DFT results

* tetragonal La<sub>3</sub>Si<sub>2</sub>N<sub>3</sub>O<sub>4</sub> (I-4m2, #119): PET-OMAD-S (machine-learned potential) (remark: without LO-TO splitting) highest-frequency Γ mode without LO–TO splitting 917 cm-1
* B1 RbI: DFT-PBEsol (remark: without LO-TO splitting) highest-frequency Γ mode without LO–TO splitting 74 cm-1 [experimental value: RbI (Fm-3m): highest zone-centre phonon = 76 cm⁻¹ (film, far-infrared transmission)]